With DFT-PBEsol, we obtain for cubic perovskite PbZrO₃ a calculated smallest valence-to-conduction band gap at the same k-point of 2.320 eV.
Calculations on BaCaTi2O6 (Pm) with rigid-ion Morse (force field) (remark: doubtful) yield a GH of 86.86 GPa, a Hill-averaged Young's modulus of 222.4 GPa, a ν_VRH of 0.280, an aggregate compressional wave velocity VP of 7.499 km/s, a transverse acoustic velocity vT in polycrystalline form of 4.143 km/s and a θD from elastic constants of 598.5 K.
Calculations on Y2ScInN4 (R3m) (-2.4% biaxial strain in the (11-20) plane) with PET-MAD-S 1.6+D3(BJ) (machine-learned potential) yield a V/N of 12.7 Å³ per atom.
With DFT-PBEsol, we obtain for CrMnSeTe (P3m1) (on the lattice of CrFeSeTe) an electronic DOS in a window of about ±0.2 eV centered on the Fermi energy of 0.807 states/eV per atom, an average electron speed at the Fermi level of 2.770 10⁵ m/s, a spin polarization near the Fermi level of -11.34 % and a maximum atom-resolved spin moment of 3.153 μB.
With WC, we obtain for cubic BaCl2 (Fm-3m) (+0.5% uniaxial strain along [001]) (remark: doubtful) an electron band mass of 0.94 m_0.
Calculations on chalcostibite CuSbS₂ (Pnma) with DFT-HSE06 yield a calculated band gap of 1.65 eV. As measured, it has a band gap of 1.5 eV (approximate).
Calculations on hexagonal Cu4 Ga1 Mg1 (P6̄m2) (at 10 GPa) with DFT-PBEsol yield an a-axis lattice constant of 4.099 Å, a cell parameter along the c axis of 4.992 Å, a density ρ of 7.960 g/cm³, a mean nearest-neighbor separation of 2.403 Å and a mean Ga-site bond distance (CN = 11) of 2.556 Å.
Calculations on hexagonal B1 Si1 Sn1 Zr6 (P6̄2c) with PET-OMat-S (machine-learned potential) yield a heat of formation of -0.52 eV per atom.
With DFT (LDA), we obtain for Ac2ZnSn (Fm-3m) (-1% biaxial strain in the (001) plane) an electronic DOS in a window of about ±0.2 eV centered on the Fermi energy of 0.864 states/eV per atom, an average electron speed at the Fermi level of 3.639 10⁵ m/s, an energy difference ΔE with respect to the unstrained lattice of 0.777 meV/atom and a ⟨σ∥⟩ (tension positive) of -0.398 GPa.
Calculations on orthorhombic BaI₂ with PBE+D3(BJ) yield an a-axis lattice constant of 8.808 Å, a cell parameter along the b axis of 5.271 Å, a cell parameter along the c axis of 10.63 Å, a density ρ of 5.263 g/cm³, a mean nearest-neighbor separation of 3.489 Å and a shortest distance between barium and a neighbouring atom of 3.429 Å. In the lab, it shows a = 8.922, b = 5.304, c = 10.695 Å (diffraction, on the paper's own axes) and a density of 5.15 g/cm³ (C23).
Calculations on hexagonal Fe2 Si1 (P6₃/mmc) with DFT (LDA) yield an electronic DOS in a window of about ±0.2 eV centered on the Fermi energy of 1.318 states/eV per atom, a spin polarization near the Fermi level of -31.37 % and a maximum atom-resolved spin moment of 1.677 μB.
Calculations on tetragonal Cu1 O6 Sn5 (P4mm) with vdW-DF-C09 yield a V/N of 16.5 Å³ per atom.
Calculations on orthorhombic Hf1 N1 W1 (Cmmm) with PW91 (remark: doubtful: it includes the strain energy of another functional's geometry) yield a heat of formation of -0.65 eV per atom.
With DFT-PBEsol, we obtain for trigonal Ni2 Ru1 Si6 (P3̄m1) an electronic DOS in a window of about ±0.2 eV centered on the Fermi energy of 0.262 states/eV per atom.
Calculations on orthorhombic Hf1 O8 Ti2 W1 (Cmm2) with DFT-PBEsol yield a V/N of 11.1 Å³ per atom.
With DFT-r2SCAN, we obtain for monoclinic Ge1 Nb3 Pt3 Si2 Sn1 (Pm) (in the Nb₃Co₃SnGeSi₂ lattice) an electronic DOS in a window of about ±0.2 eV centered on the Fermi energy of 0.364 states/eV per atom.
With GFN1-xTB (tight binding), we obtain for InGa2P3 (P63mc) a GH of 35.23 GPa, a Hill-averaged Young's modulus of 90.84 GPa, a C11 of 119.4 GPa, a C12 of 49.56 GPa, a C13 of 39.27 GPa and a C33 of 153.4 GPa.
With DFT-PBEsol, we obtain for hexagonal Hg1 Pb1 Ru4 (P6̄m2) an electronic DOS in a window of about ±0.2 eV centered on the Fermi energy of 1.234 states/eV per atom, a spin polarization near the Fermi level of -14.21 % and a maximum atom-resolved spin moment of 0.858 μB.
Calculations on hexagonal Ga1 Sb1 Ti6 (P6̄m2) (at 2.5 GPa) with r2SCAN+rVV10 yield a calculated band gap of 0.00 eV.
Calculations on trigonal Cd3 S5 Se1 Zn3 (P3m1) with HSE06@PBE yield a calculated band gap of 2.22 eV.
With DFT-PBEsol, we obtain for ZnSiN2 (R3m) (-2.25% uniaxial strain along [11-20], other dimensions held) an energy difference ΔE with respect to the unstrained lattice of 5.913 meV/atom and a uniaxial stress (tension positive) of -8.002 GPa.
Calculations on orthorhombic B8 Os1 Rh3 (Amm2) (-1.6% (001) biaxial strain) with DFT (LDA) yield a V/N of 8.7 Å³ per atom.
With vdW-DF2, we obtain for hexagonal C1 Mo1 (P6₃/mmc) (in the MoN lattice) an electronic DOS in a window of about ±0.2 eV centered on the Fermi energy of 0.342 states/eV per atom.
Calculations on NbP (I41md) with RPBE yield a V/N of 16.3 Å³ per atom.